DFT results

With r²SCAN, we obtain for MgZn₅Te₆ (P3m1) (biaxially strained by +1.6% in the (10-10) plane) a c of 21.82 Å, a crystal density of 5.152 g/cm^3, a ⟨d_NN⟩ of 2.673 Å, a minimum distance from Zn to its nearest neighbors of 2.663 Å, a distance from zinc to the furthest atom in its first coordination sphere of 2.686 Å and a lattice strain Δd/d_0 of the (10-10) planes of -1.184 %. With r²SCAN, we obtain for Pb₂SnSe₂Te (P-3m1) (biaxially strained by +4.5% in the (10-10) plane) a c of 11.30 Å, a crystal density of 7.093 g/cm^3, a ⟨d_NN⟩ of 3.103 Å, a minimum distance from Te to its nearest neighbors of 3.276 Å, a distance from tellurium to the furthest atom in its first coordination sphere of 3.296 Å and a lattice strain Δd/d_0 of the (10-10) planes of -3.832 %. With r²SCAN, we obtain for V₂MoO₈ (Cm) (remark: doubtful: two programs disagree under PBEsol) a c of 4.260 Å. With r²SCAN, we obtain for KNaSnF6 (P312) (remark: doubtful: two programs disagree under PBEsol) a c of 5.416 Å. With r²SCAN, we obtain for CsInW₂O₈ (P-3m1) (biaxially strained by -1% in the (10-10) plane) a c of 8.040 Å, a crystal density of 5.112 g/cm^3, a ⟨d_NN⟩ of 1.917 Å, a minimum distance from In to its nearest neighbors of 2.125 Å, a distance from indium to the furthest atom in its first coordination sphere of 2.131 Å and a lattice strain Δd/d_0 of the (10-10) planes of 0.628 %. With HSE06, we obtain for magnesium cyanamide (MgCN₂) (R-3m) (biaxially strained by +0.5% in the (11-20) plane) a c of 14.17 Å, a crystal density of 2.438 g/cm^3, a ⟨d_NN⟩ of 1.468 Å, a minimum distance from Mg to its nearest neighbors of 2.203 Å, a distance from magnesium to the furthest atom in its first coordination sphere of 2.214 Å and a lattice strain Δd/d_0 of the (11-20) planes of -0.339 %. Measurements on unstrained MgCN2 (R-3m) find a = 3.273, c = 14.128 Å (powder X-ray diffraction). With PBEsol, we obtain for Sr₂Mg₃O₅ (Immm) (remark: doubtful) a c of 18.58 Å. With HSE06+D3, we obtain for GeO2 (Ibam) (at 6 GPa) a c of 5.048 Å, a crystal density of 4.873 g/cm^3, a ⟨d_NN⟩ of 1.773 Å and a mean distance between the germanium site and the 4 closest atoms of 1.773 Å. When GeO2 (rutile, P42/mnm) at ambient pressure is measured, the density is 6.286 g/cm³ (293 K, X-ray). Calculations on BaSrPtGa (R3m) with r²SCAN (remark: doubtful: two programs disagree under PBEsol) yield a c of 25.29 Å. Calculations on TlCoCl3 (P63/mmc) (-0.8% biaxial strain in the (10-10) plane) with PBEsol yield a c of 5.646 Å, a crystal density of 5.480 g/cm^3, a ⟨d_NN⟩ of 2.570 Å, a minimum distance from Co to its nearest neighbors of 2.370 Å, a distance from cobalt to the furthest atom in its first coordination sphere of 2.377 Å and a lattice strain Δd/d_0 of the (10-10) planes of 0.616 %. As measured, unstrained TlCoCl3 (P63/mmc) has a = 6.907, c = 5.981 Å (X-ray powder photographs). With r²SCAN, we obtain for Mg₂Zn₃Se₂Te₃ (R3m) (remark: doubtful: two programs disagree under PBEsol) a c of 52.77 Å. Calculations on Zn₂GeTe₄ (I-42m) (uniaxial strain ∥ [100]: -0.75%) with HSE06 yield a c of 11.60 Å, a crystal density of 5.422 g/cm^3, a ⟨d_NN⟩ of 2.618 Å, a minimum distance from Zn to its nearest neighbors of 2.662 Å, a distance from zinc to the furthest atom in its first coordination sphere of 2.663 Å and a ⟨ε_⊥⟩ of 0.208 %. Calculations on Ag₂ZrF₆ (P-31m) with r²SCAN (remark: doubtful: two programs disagree under PBEsol) yield a c of 5.245 Å. With r²SCAN, we obtain for Al7P2AsSb4 (R3m) (remark: doubtful: two programs disagree under PBEsol) a c of 71.83 Å. Calculations on Sc₂S (P4/nmm) (biaxially strained by -0.75% in the (100) plane) with r²SCAN yield a c of 9.106 Å, a crystal density of 3.322 g/cm^3, a ⟨d_NN⟩ of 2.540 Å, a minimum distance from Sc to its nearest neighbors of 2.527 Å, a distance from scandium to the furthest atom in its first coordination sphere of 2.595 Å and a lattice strain Δd/d_0 of the (100) planes of 0.595 %. Calculations on MgAg₂GeSe₄ (I-4) (uniaxial strain ∥ [100]: -0.8%) with HSE06 yield a c of 11.46 Å, a crystal density of 5.012 g/cm^3, a ⟨d_NN⟩ of 2.473 Å, a minimum distance from Se to its nearest neighbors of 2.373 Å, a distance from selenium to the furthest atom in its first coordination sphere of 2.698 Å and a ⟨ε_⊥⟩ of 0.325 %. Calculations on barium metasilicate (BaSiO₃) (R-3m) (biaxially strained by +2.4% in the (11-20) plane) with r²SCAN yield a c of 20.45 Å, a crystal density of 5.774 g/cm^3, a ⟨d_NN⟩ of 2.016 Å, a minimum distance from Si to its nearest neighbors of 1.802 Å, a distance from silicon to the furthest atom in its first coordination sphere of 1.930 Å and a lattice strain Δd/d_0 of the (11-20) planes of -1.151 %. Experimentally, unstrained BaSiO3 (P212121) has a density of 4.4 g/cm³. Calculations on nitrogen (N) (P6₃/mmc) (uniaxial strain ∥ [11-20]: +4.5%) with HSE06+D3 (remark: doubtful: two programs disagree under rev-vdW-DF2) yield a c of 7.357 Å. In the lab, unstrained N2 (β, P63/mmc) shows a = 4.03, c = 6.57 Å. Calculations on BaIr (R-3m) with r²SCAN (remark: doubtful: the run may have ended in a false, metastable or unconverged electronic or spin state) yield a c of 26.35 Å and a crystal density of 7.457 g/cm^3. With r²SCAN, we obtain for KRb₃Pt₂H₄ (P-4m2) (uniaxial strain ∥ [100]: -0.8%) a c of 8.034 Å, a crystal density of 4.409 g/cm^3, a ⟨d_NN⟩ of 2.135 Å, a minimum distance from H to its nearest neighbors of 1.656 Å, a distance from hydrogen to the furthest atom in its first coordination sphere of 1.657 Å and a ⟨ε_⊥⟩ of 0.248 %. Calculations on wurtzite MgSe (P63mc) (-3% biaxial strain in the (10-10) plane) with HSE06 yield a c of 6.609 Å, a crystal density of 3.350 g/cm^3, a ⟨d_NN⟩ of 2.552 Å, a minimum distance from Mg to its nearest neighbors of 2.552 Å, a distance from magnesium to the furthest atom in its first coordination sphere of 2.568 Å and a lattice strain Δd/d_0 of the (10-10) planes of 3.130 %. In experiments on unstrained MgSe (hexagonal, P63mc), a = 4.145, c = 6.723 Å. In experiments on unstrained MgSe (rock salt, Fm-3m), the density is 4.2 g/cm³. Calculations on Ruddlesden-Popper Ba₂ZrO₄ (uniaxial strain ∥ [100]: +1%) with r²SCAN yield a c of 13.43 Å, a crystal density of 5.984 g/cm^3, a ⟨d_NN⟩ of 2.255 Å, a distance from barium to the furthest atom in its first coordination sphere of 2.983 Å and a ⟨ε_⊥⟩ of -0.224 %. In the lab, unstrained Ba2ZrO4 (I4/mmm) shows a = 4.205, c = 13.587 Å (diffraction). Calculations on GaAlN₂ (P3m1) (biaxially strained by +2.4% in the (10-10) plane) with r²SCAN yield a c of 5.219 Å, a crystal density of 4.587 g/cm^3, a ⟨d_NN⟩ of 1.922 Å, a minimum distance from Ga to its nearest neighbors of 1.946 Å, a distance from gallium to the furthest atom in its first coordination sphere of 1.999 Å and a lattice strain Δd/d_0 of the (10-10) planes of -1.395 %. Calculations on nickel(II) oxide (NiO) (P3m1) with r²SCAN (remark: doubtful: two programs disagree under PBEsol) yield a c of 13.28 Å. With PBEsol, we obtain for Li₂NaNbSe₄ (I-42m) (remark: doubtful) a c of 8.283 Å. With r²SCAN, we obtain for LuAgSSe (R-3m) (-3% biaxial strain in the (11-20) plane) a c of 32.35 Å, a crystal density of 7.418 g/cm^3, a ⟨d_NN⟩ of 2.654 Å, a minimum distance from Se to its nearest neighbors of 2.699 Å, a distance from selenium to the furthest atom in its first coordination sphere of 3.110 Å and a lattice strain Δd/d_0 of the (11-20) planes of 4.272 %. With r²SCAN, we obtain for Mg2SnSiN4 (I-42m) (-3% uniaxial strain along [100]) a c of 9.553 Å, a crystal density of 4.356 g/cm^3, a ⟨d_NN⟩ of 1.877 Å, a minimum distance from Sn to its nearest neighbors of 2.082 Å, a distance from tin to the furthest atom in its first coordination sphere of 2.082 Å and a ⟨ε_⊥⟩ of 1.193 %. With r²SCAN, we obtain for EuGe2-type barium disilicide (biaxially strained by -0.75% in the (10-10) plane) a c of 5.338 Å, a crystal density of 4.234 g/cm^3, a ⟨d_NN⟩ of 2.721 Å, a minimum distance from Ba to its nearest neighbors of 3.302 Å, a distance from barium to the furthest atom in its first coordination sphere of 3.307 Å and a lattice strain Δd/d_0 of the (10-10) planes of 0.501 %. Measurements on BaSi2 (high-pressure form, EuGe2 type, P-3m1) find a = 4.047, c = 5.33 Å (X-ray diffraction) and a density of 4.26 g/cm³. With PBEsol, we obtain for Ba2YSbO6 (R-3) (remark: doubtful) a c of 14.55 Å. With PBEsol, we obtain for BaAg2Sn2 (I4/mmm) (-0.75% biaxial strain in the (100) plane) a c of 11.28 Å, a crystal density of 7.616 g/cm^3, a ⟨d_NN⟩ of 2.941 Å, a minimum distance from Sn to its nearest neighbors of 2.760 Å, a distance from tin to the furthest atom in its first coordination sphere of 2.847 Å and a lattice strain Δd/d_0 of the (100) planes of 0.513 %. When unstrained BaAg2Sn2 (ThCr2Si2 type, I4/mmm) is measured, a = 4.81, c = 11.35 Å (X-ray diffraction) and the density is 7.47 g/cm³ (X-ray density, X-ray diffraction). With r²SCAN, we obtain for beta-Sn (I41/amd) (-1.2% uniaxial strain along [100]) a c of 3.195 Å, a crystal density of 7.167 g/cm^3, a ⟨d_NN⟩ of 3.043 Å, a minimum distance from Sn to its nearest neighbors of 3.043 Å, a distance from tin to the furthest atom in its first coordination sphere of 3.195 Å and a ⟨ε_⊥⟩ of 0.500 %. When unstrained Sn (body-centred tetragonal, I41/amd) is measured, a = 5.832, c = 3.181 Å (298 K). When unstrained Sn (white tin (β, body-centred tetragonal), I41/amd) is measured, the density is 7.3 g/cm³. Calculations on Ba₂Zn₂AsSbF₂ (P4mm) (uniaxial strain ∥ [100]: -0.5%) with r²SCAN yield a c of 9.736 Å, a crystal density of 5.836 g/cm^3, a ⟨d_NN⟩ of 2.638 Å, a minimum distance from F to its nearest neighbors of 2.631 Å, a distance from fluorine to the furthest atom in its first coordination sphere of 2.656 Å and a ⟨ε_⊥⟩ of 0.142 %.